Simulation summary

crystal & space group & system & method & remark & result & experimental value \\
\hline
β-tin Si & I41/amd & - & PET-OMAD-S (machine-learned potential) & - & cell volume per atom 15.0 Å³ per atom & Si (Fd-3m): volume = 20.02 Å³/atom (diffraction) \\
TiZr2NbN4 & P-6m2 & - & GGA-PBEsol & - & bulk modulus B 285 GPa & - \\
face-centered cubic Pd & - & - & r²SCAN & doubtful: the average over energy may be far from the value at the Fermi level itself, and can even change the other way & density of states within about 0.4 eV of the Fermi energy 1.587 states/eV per atom & - \\
gamma-TiAl & P4/mmm & under biaxial strain of +1.5% in the (001) plane & MEAM (force field) & - & cell volume per atom 16.7 Å³ per atom & - \\
D022 VAl$_{3}$ & - & - & r²SCAN & - & cell volume per atom 14.4 Å³ per atom & - \\
TaP & P-6m2 & - & PET-OMAD-S (machine-learned potential) & - & G$_{H}$ 112.7 GPa; E$_{Hill}$ 284.2 GPa; stiffness matrix element C11 268.7 GPa; stiffness matrix element C12 118.5 GPa; stiffness matrix element C13 167.5 GPa; stiffness matrix element C33 405.1 GPa & - \\
Pb2CdTe3 & P-3m1 & - & GGA-PBEsol & - & G$_{H}$ 19.39 GPa; E$_{Hill}$ 51.33 GPa; stiffness matrix element C11 73.02 GPa; stiffness matrix element C12 33.88 GPa; stiffness matrix element C13 38.98 GPa; stiffness matrix element C33 65.87 GPa & - \\
TlBiTe$_{2}$ & C2/m & - & GGA-PBEsol & - & G$_{H}$ 20.93 GPa; E$_{Hill}$ 52.35 GPa; maximum zone-centre vibrational frequency of the computational cell 115.0 1/cm; polycrystalline Poisson's ratio ν (Hill average) 0.251; v$_{L}$ (polycrystal) 2.766 km s⁻¹; shear sound speed (polycrystalline) 1.596 km s⁻¹ & - \\